Computed values

crystal, symmetry, functional, remark, result, experiment
HfMoN2, P-3m1, PET-OMAD-S (machine-learned potential), -, elastic constant C44 183.8 GPa; Poisson's ratio (Hill average) 0.271; longitudinal speed of sound in a polycrystal 6.457 km/s; transverse speed of sound in a polycrystal 3.618 km/s; elastic Debye temperature 543.7 K, -
Li2MnCoP2, P-4m2, PET-OMat-S (machine-learned potential), -, elastic constant C44 35.69 GPa, -
TiCu, P-6m2, EAM (force field), doubtful: it relaxed to a cell whose proportions differ from the given one's by over 8%, elastic constant C44 36.99 GPa, -
Au5CoSn6, P-3m1, SevenNet-0 (machine-learned potential), -, elastic constant C44 17.33 GPa, -
rock-salt titanium carbide, Fm-3m, AM05, -, elastic constant C44 171.5 GPa; Poisson's ratio (Hill average) 0.216; longitudinal speed of sound in a polycrystal 10.20 km/s; transverse speed of sound in a polycrystal 6.142 km/s; elastic Debye temperature 942.3 K, "C44 175 GPa, Poisson's ratio 0.182 (rock salt), longitudinal speed of sound 10.03 km/s (298 K), transverse speed of sound 6.1 km/s (ceramic, 96% dense, pulse-echo ultrasonic), Debye temperature 923 K"
HfTiS4, P-3m1, PBE+D3(BJ), -, elastic constant C44 15.23 GPa; Poisson's ratio (Hill average) 0.196, -
2H-zinc selenide, -, PET-OMAD-S (machine-learned potential), -, elastic constant C44 24.68 GPa, -
LaScAl2O6, P-3m1, SevenNet-0 (machine-learned potential), -, elastic constant C44 113.7 GPa; Poisson's ratio (Hill average) 0.323; longitudinal speed of sound in a polycrystal 7.266 km/s; transverse speed of sound in a polycrystal 3.716 km/s; elastic Debye temperature 540.6 K, -
Zn4SSe2Te, P3m1, SevenNet-0 (machine-learned potential), -, elastic constant C44 17.32 GPa; Poisson's ratio (Hill average) 0.343; longitudinal speed of sound in a polycrystal 4.040 km/s; transverse speed of sound in a polycrystal 1.977 km/s; elastic Debye temperature 228.6 K, -
Li2TaSbO6, R3, PET-OMat-S (machine-learned potential), -, elastic constant C44 132.7 GPa; Poisson's ratio (Hill average) 0.197; longitudinal speed of sound in a polycrystal 6.661 km/s; transverse speed of sound in a polycrystal 4.092 km/s; elastic Debye temperature 609.4 K, -
TiBiAl2O6, R3, PET-OMat-S (machine-learned potential), -, elastic constant C44 69.25 GPa; Poisson's ratio (Hill average) 0.292; longitudinal speed of sound in a polycrystal 6.478 km/s; transverse speed of sound in a polycrystal 3.512 km/s; elastic Debye temperature 530.8 K, -
Mg3O2Se, P-3m1, PBE, -, elastic constant C44 62.21 GPa; Poisson's ratio (Hill average) 0.302; longitudinal speed of sound in a polycrystal 6.471 km/s; transverse speed of sound in a polycrystal 3.445 km/s; elastic Debye temperature 486.7 K, -